Computed values

- MnFeTi₂O₆ in R3, at 4.5 GPa: DFT (PBEsol) N(E) within ~0.2 eV of EF 0.398 states/eV per atom, spin polarisation near the Fermi level 88.21 %, maximum atom-resolved spin moment 3.432 μB
- 2H-ZnSe, (0001) biaxial strain, ε = +0.75%: rSCAN atomic volume 23 A^3/atom; vs experimental value: unstrained ZnSe (P63mc): volume = 22.39 Å³/atom (diffraction)
- CdMn₃Rh₈O₁₆ in P4̄m2: PBE+U magnetic moment per atom 0.2 Bohr magnetons per atom
- Cs₂Se in P6₃/mmc, at 0.5 GPa: DFT (PBE) (remark: doubtful) harmonic mean of the directional hole effective masses 0.919 m_0
- NaNdS₂ in R3̄m, (0001) biaxial strain, ε = +0.5%: PET-OMat-S+D3(BJ) (machine-learned potential) wavenumber of the lowest-lying optical phonon at the Brillouin zone centre (negative if imaginary) 120.8 cm-1
- NdOF in R3̄m, fixed GdOF cell: DFT-LDA magnetic moment per atom 1.0 Bohr magnetons per atom
- rutile SnO2 in P42/mnm: DFT (PBE) calculated band gap 1.0 eV; vs experimental value: band gap = 3.6 eV (tetragonal)
- InAl₂ in Cmcm: DFT (PBE) atomic volume 21 A^3/atom
- Mo₂GeSi₃ in Amm2, [100] axis strained uniaxially by +0.8%: DFT (r2SCAN) atomic volume 14 A^3/atom
- Li₃Mg₃Ag₂ in Amm2, (001) biaxial strain, ε = -1%: PET-OMat-S (machine-learned potential) strain energy 0.686 meV per atom, avg. in-plane stress (+ = tension) -0.598 GPa
- MoSSe in P6₃mc: DFT-LDA atomic volume 18 A^3/atom
- Hf3Zr2S10 in P-3m1: PBE+D3(BJ) harmonic mean of the directional hole effective masses 0.644 m_0